Simulation summary

[HSE06] Bi2Se2Te, nanosheet: electron affinity = 4.82 eV
[PBEsol] (111) fluorite-type platinum dialuminide surface (Fm-3m), slab thickness = 17.0 Å: density of states within about 0.2 eV of the Fermi level = 0.416 states/eV per atom
[PBE] AgCu7O4 (silver copper oxide) (P2/m), Cl_O (4-fold site), substituted fraction x = 1/8 (remark: doubtful: it includes the strain energy of another functional's geometry): substitution energy = 1.69 eV
[PBE] Ga5AlN6 (gallium aluminum nitride) (Cm), V_Ga^{×} (site 1 of 5), 24-atom supercell: largest spin moment on one atom = 0.484 μB
[optB88-vdW] GeSi13 (R3m), Sb_Si (site 7 of 13), 7.69% Sb doping: calculated widest gap near the Fermi level = 0.204 eV, calculated gap between filled and empty levels = 0.000 eV
[PBEsol] HfZrTiN3 (hafnium zirconium titanium nitride) (C2), C_N (site 2 of 3), substituted fraction x = 1/15: density of states within about 0.4 eV of the Fermi level = 0.374 states/eV per atom
[r2SCAN] HfZrI8 (hafnium zirconium iodide) (P2) (remark: doubtful: it includes the strain energy of another functional's geometry): energy of mixing from HfI4 and ZrI4 in the P2/c structure = -0.125 meV/atom
[PBEsol] InGaO3 (indium gallium oxide) (R-3), (0001) surface, slab thickness = 9.4 Å: ionization potential = 6.45 eV
[PBEsol] GeSiO4 (C2): formation energy = -2.14 eV/atom
[PBE] Ti2ZrHfN4O2 (P1): formation energy = -1.96 eV/atom
[PBEsol] schafarzikite-type NiSb2O4, Bi_Sb, substituted fraction x = 1/8 (remark: not the ground state): lattice constant c = 6.044 Å, mean distance from the doped site to its 3 nearest neighbours = 2.129 Å, change in volume per atom = 0.186 %
[r2SCAN+rVV10] 1T-tin diselenide (P-3m1), nanosheet, 5 layers thick: ionization potential = 6.14 eV
[SevenNet-l3i5 (machine-learned potential)] Ni2TlS2 (nickel thallium sulfide) (I4/mmm), (101) surface, slab thickness = 10.7 Å: surface energy = 0.16 J/m2
[PBEsol+D3] Sb4Se3Te2S (Cm): formation energy = -0.23 eV/atom
[PET-OMAD-S+D3(BJ) (machine-learned potential)] monoclinic indium monoselenide (remark: doubtful: it relaxed to a cell whose proportions differ from the given one's by over 8%): volume = 23.8 Å³/atom
[PBEsol] Ga3PAs2 (Imm2), (100) surface, 5.9 Å film: calculated smallest direct gap = 0.736 eV
[LDA] HfTa2C3 (P-3m1), neutral Ta-on-Hf antisite, 24-atom cell: density of states within about 0.4 eV of the Fermi level = 0.305 states/eV per atom
[PBE+D3(BJ)] Ga2PAs (P3m1), As_i^{×}, 36-atom supercell: calculated gap between filled and empty levels = 0.000 eV
[PET-OMat-S (machine-learned potential)] Li2MnCl4 (lithium manganese chloride) (Fmmm), Li_Mn^{×}, 28 atoms per supercell, pure elements as reference: formation energy = -1.21 eV
[MACE-MPA-0 (machine-learned potential)] Sr2HfTiO6 (strontium hafnium titanium oxide) (I4/m), (100) surface, slab thickness = 5.7 Å: surface energy = 0.87 J/m2
[PBEsol] In2Ga3AlAs3P3 (Cm): electron effective mass = 0.07 m_e
[PBEsol] CsKAg2O2 (Immm) (remark: doubtful): hole mass (harmonic mean over directions) = 3.095 m_e
[HSE06] calcite-type iron borate (R-3c), O_i^{×}, 40-atom supercell: calculated widest gap near the Fermi level = 3.530 eV, calculated gap between filled and empty levels = 3.530 eV, net spin moment of the cell = 0.000 μB, largest spin moment on one atom = 4.075 μB
[LDA] InGaAs2 (indium gallium arsenide) (P3m1), Sn_As (next to 1 Ga and 3 In), substituted fraction x = 1/18 (remark: doubtful): net spin moment of the cell = 0.499 μB, largest spin moment on one atom = 0.079 μB
[HSE06] MgZnO2 (P3m1), Cu substituting for Zn (site 2 of 2), 1 in 8: calculated widest gap near the Fermi level = 1.622 eV, calculated gap between filled and empty levels = 0.000 eV, net spin moment of the cell = 1 μB, largest spin moment on one atom = 0.624 μB [lab value: MgZnO2 (alloy, P63mc): band gap 4.5 eV (film)]
[LDA] AuCd intermetallic (R-3m): density of states within about 0.2 eV of the Fermi level = 0.307 states/eV per atom, mean Fermi velocity = 11.92 10⁵ m/s
[MACE-MPA-0 (machine-learned potential)] SnSiO4 (P21), neutral Sn-on-Si antisite, 24-atom cell, from the pure elements: formation energy = 4.56 eV
[SCAN] BiSnSbTe4 (R3m) (remark: doubtful: the gap is so narrow that the bands may be inverted): electron effective mass = 0.12 m_e
[PBE] GeYSbTe4, Sb_Y^{×} in a sheet, 28-atom supercell (remark: doubtful): work function = 3.94 eV
[HSE06] GdVO4 (I41/amd): magnetic moment = 1.17 μB/atom
[LDA] Ge2SSe (P21/m), sheet, 3 layers: electron affinity = 3.85 eV
[PBEsol] RhCd2 intermetallic (P4/mmm), Pd_Rh, 12.5% Pd doping, -0.8% biaxial strain in the (001) plane: density of states within about 0.4 eV of the Fermi level = 0.351 states/eV per atom